We ran DFT-PBE on GdGa₃O₆ (space group C2/m, #12) and found that its atomic volume is 13.0 Å³/atom.

We ran MACE-MPA-0 (machine-learned potential) on cubic PbTiO3 (space group Pm-3m) (started as Pmmm) and found that its atomic volume is 12.6 Å³/atom. Experimentally, PbTiO3 (P4mm) has a volume of 12.67 Å³/atom (158 K, diffraction).

When TaWMoRu (space group F-43m) (+3% biaxial strain in the (001) plane) is calculated with DFT-PBE, the atomic volume is 16.5 Å³/atom.

We ran PET-OMat-S (machine-learned potential) on niobium(III) nitride (space group P6₃mc, #186) and found that its atomic volume is 13.4 Å³/atom. Measurements on NbN (Fm-3m) find a volume of 10.47 Å³/atom (diffraction).

When TaNbV2N4 (space group Pmm2) (+2% biaxial strain in the (001) plane) is calculated with PET-OMat-S (machine-learned potential), the atomic volume is 10.2 Å³/atom.

We ran DFT-PBE on LuScTa₂O₈ (space group C2, #5) (biaxial ε∥ = -1%, (001) plane) and found that its atomic volume is 11.6 Å³/atom.

We ran r2SCAN+D3(BJ)-ATM on pyrochlore lutetium hafnate (space group Fd3̄m, #227) and found that its atomic volume is 12.6 Å³/atom.

When La₂LuAl₃Se₉ (space group Cmmm, #65) (P = 6 GPa) is calculated with PET-OMat-S (machine-learned potential), the atomic volume is 22.3 Å³/atom.